Compound  Space group  Case  Method  Remark  Electron affinity χ from a semilocal functional [eV]  Semilocal ionization energy [eV]  expt.
Sn6SiO8  F-43m  (110) surface  r²SCAN+rVV10  the crystal distorts in a learned potential  3.08  4.66  -
tetragonal BeHg4Se5 (100) surface  #82  -  r²SCAN+rVV10  about 0.3 eV more on a face of like energy  5.11  5.30  -
Na4(AsO4)(OH)  Pnma  (100) surface  r²SCAN+rVV10  about 1.2 eV less on a face of like energy  2.45  6.76  -
Nd4O4S3  Amm2  (100) surface  r²SCAN+rVV10  a learned potential puts a cut that couldn't be used 0.10 J/m² lower; 4f levels left out  2.57  5.11  -
monoclinic Al2O4Sr (001) surface  -  -  r²SCAN+rVV10  from the mean of two faces 1.4 eV apart; about 0.7 eV more on a face of like energy  1.69  6.58  -
trigonal HfNdO6Sb (11-22) surface  #149  -  r2SCAN  about 1.9 eV less on a face of like energy; 4f levels left out  2.82  6.98  -
triclinic O12Tm4Zr3 (111) surface  #2  -  r²SCAN+rVV10  4f levels left out  2.05  6.77  -
Ga2Si2O7  P21/c  (100) surface  r²SCAN+rVV10  -  4.47  9.06  -
monoclinic C2O6Ti (001) surface  #14  -  r²SCAN+rVV10  about 0.6 eV less on a face of like energy  6.88  9.23  -
spinel N4Sn3 (100) surface  #227  -  r²SCAN+rVV10  about 0.6 eV more on a face of like energy  4.92  5.89  N4Sn3 (Fd-3m): ionisation energy 5.9 eV (film)
scheelite O4SrW (001) surface  -  -  r²SCAN+U  -  2.56  7.59  -
rhombohedral As4Ga4HgS (11-20) surface  #160  -  r²SCAN+rVV10  -  4.52  5.26  -
monoclinic MoO8Rb2 (001) surface  #14  -  r²SCAN+rVV10  about 0.6 eV more on a face of like energy  2.94  4.87  -
orthorhombic ordered Cd0.5Zn0.5Sb (001) surface  #19  -  r²SCAN+rVV10  about 0.3 eV less on a face of like energy  4.09  4.34  -
orthorhombic CdCuO4V (010) surface  #63  -  r²SCAN+rVV10  -  4.44  5.62  -
γ-Ba4O9Ta2 (10-14) surface  #176  -  r²SCAN+rVV10  -  1.09  5.65  -
rhombohedral Bi2Se4Sn (0001) surface  #166  -  r²SCAN+rVV10  -  5.04  5.45  -
orthorhombic ClO3STb (010) surface  #62  -  r²SCAN+rVV10  4f levels left out  2.07  7.31  -
rhombohedral InO6SbZn2 (11-20) surface  #146  -  r²SCAN+rVV10  -  5.63  7.58  -
monoclinic CaClInO2 (001) surface  #12  -  r²SCAN+rVV10  -  3.00  6.45  -
tetragonal perovskite HfO3Sr (110) surface  -  -  r²SCAN+rVV10  from the mean of two faces 1.5 eV apart; about 1.8 eV more on a face of like energy; the crystal distorts in a learned potential  0.69  5.40  -
cubic HfOS (111) surface  #198  -  r²SCAN+rVV10  from the mean of two faces 0.7 eV apart  3.64  6.90  -
monoclinic Al2Te5 (20-1) surface  #12  -  r²SCAN+rVV10  -  3.85  4.96  -
monoclinic O8SnTi3 (10-1) surface  #3  -  r²SCAN+rVV10  -  5.77  8.64  -